| Crystal | Symmetry | System | experiment | Functional | Remark | Result |
|---|---|---|---|---|---|---|
| Cd2HgS2Se | P3m1, #156 | - | - | vdW-DF-cx | - | min. optical phonon freq. at Γ (imag. as negative) 21.31 cm-1 |
| TiC3O8 | C2, #5 | - | - | DFT-PBEsol | - | heat of formation -1.46 eV atom⁻¹ |
| Sn2SbBr | P-6m2, #187 | on the lattice of Sn2SbCl | - | DFT-r2SCAN | - | D(E) averaged from about 0.2 eV below to about 0.2 eV above EF 0.091 states/eV per atom; ν_VRH 0.353; aggregate compressional wave velocity VP 3.316 km/s; transverse sound velocity vt of the polycrystalline aggregate 1.579 km/s; ΘD (elastic) 169.0 K |
| ordered TaSe1.5S0.5 | - | 2D form | - | DFT-PBE | doubtful | workfunction 5.54 eV |
| PtPd5Si3 | Amm2 | - | - | DFT-r2SCAN | - | D(E) averaged from about 0.2 eV below to about 0.2 eV above EF 0.188 states/eV per atom |
| m-HfO2 | - | -0.5% biaxial strain in the (100) plane | unstrained HfO2 (monoclinic, P21/c): band gap 5.8 eV | PBE0 | - | calculated electronic band gap 6.28 eV |
| Lu3CoO6 | Cmc21 | - | - | PBE+U | - | V/N 12.5 Å^3/atom |
| AlTi2O4 | Fd-3m, #227 | at 9 GPa | - | DFT-PBE | - | D(E) averaged from about 0.4 eV below to about 0.4 eV above EF 0.467 states/eV per atom |
| SbGaN2 | R3m, #160 | - | - | MACE-MPA-0 (machine-learned potential) | - | V/N 17.3 Å^3/atom |
| InS | - | 2D form | - | r2SCAN+D4 | - | conduction band minimum below the vacuum level 4.33 eV |
| Ga3AlO6 | R3 | +4.5% biaxial strain in the (0001) plane, other dimensions held | - | GFN1-xTB (tight binding) | - | ΔE vs. the undeformed cell 41.96 meV/atom; average in-plane stress (tensile positive) 13.00 GPa |
| double perovskite WCaBa2O6 | Fm-3m, #225 | -1.6% biaxial strain in the (001) plane | - | DFT-PBEsol | - | ΔE vs. the undeformed cell 7.317 meV/atom; average in-plane stress (tensile positive) -4.886 GPa |
| ordered PbSe0.5Te0.5 | P-4m2, #115 | - | PbSe0.5Te0.5 (alloy, Fm-3m): band gap 0.3 eV (300 K, optical gap) | PW91 | - | calculated minimum vertical band gap 0.756 eV |
| TiVNbHfO8 | Pmmm, #47 | - | - | DFT-PBEsol | - | net magnetization 0.15 μ_B/atom |
| ordered Ta0.6Nb0.4C | C2/m, #12 | -1% uniaxial strain along [010] | - | PET-OMAD-S (machine-learned potential) | - | ΔE vs. the undeformed cell 1.209 meV/atom; uniaxial stress (+ tensile, − compressive) -3.420 GPa |
| GaTe | - | 2D form | - | DFT-PBEsol | - | conduction band minimum below the vacuum level 3.82 eV |
| AlIn2As2Sb | I-4m2, #119 | - | - | PET-MAD-S 1.6 (machine-learned potential) | - | V/N 28.4 Å^3/atom |
| PtNi3Ge4 | Pm | - | - | DFT-PBE | - | D(E) averaged from about 0.2 eV below to about 0.2 eV above EF 0.329 states/eV per atom |
| AgSbSe2 | P3m1, #156 | - | - | DFT-PBEsol | - | V/N 28.9 Å^3/atom |
| Ni12Gd2As7 | P-6, #174 | - | - | PBE+U | - | net magnetization 0.00 μ_B/atom |
| ordered Hf0.75Zr0.25O2 | P-4m2, #115 | - | - | DFT-PBEsol | - | a 3.559 Å; unit cell dimension c 10.31 Å; mass density 9.599 g/cc; average nearest-neighbor distance 2.056 Å |
| Cd3STe2 | I-4m2, #119 | - | - | PW91 | - | V/N 32.5 Å^3/atom |
| Y7AlN8 | Cm | - | - | DFT (LDA) | - | calculated electronic band gap 1.06 eV |
| CdMnTe2 | R3m, #160 | spins alternating (10-10) planes | - | mBJ | - | max. atomic spin moment ms 4.276 μ_B |
| MgGaScO4 | R3m, #160 | - | - | DFT-PBE | - | average electron effective mass 0.41 m₀ |
| Ge2Sb2Se5 | Cm, #8 | +1.6% biaxial strain in the (010) plane | - | optB88-vdW | - | V/N 28.7 Å^3/atom |
| AuCs | Pm-3m, #221 | - | - | optB88-vdW | - | directional harmonic mean hole mass ⟨1/mh*⟩⁻¹ 0.167 m₀ |
| ordered Mg0.5Zn0.5Al2O4 | Cm, #8 | +0.75% biaxial strain in the (001) plane | - | SevenNet-l3i5 (machine-learned potential) | - | ΔE vs. the undeformed cell 0.866 meV/atom; average in-plane stress (tensile positive) 1.839 GPa |
| La7Rh3 | P63mc | on the lattice of La7Ni3 | - | DFT-PBE | - | average nearest-neighbor distance 2.895 Å; ⟨dNN⟩ (Rh site, 6-fold coordination) 2.953 Å |
| Mn3Fe2Ni5 | P4/mmm | - | - | DFT-PBEsol | - | D(E) averaged from about 0.2 eV below to about 0.2 eV above EF 0.969 states/eV per atom; spin polarization ratio near the Fermi energy -63.39 %; max. atomic spin moment ms 3.512 μ_B |
| L12 FeNi3 | Pm-3m, #221 | - | volume 11.14 Å³/atom (diffraction) | PET-OMat-S (machine-learned potential) | - | V/N 11.0 Å^3/atom |
| AlInO3 | P63/mmc, #194 | - | - | PW91 | without LO-TO splitting | highest optical phonon frequency at Γ 748 cm-1 |